How well do first-principles methods describe Sr2Mg17 (P63/mmc)?

Volume. Calculations give 25.75 Å³/atom with r²SCAN. Measurements give 26.19 Å³/atom (diffraction).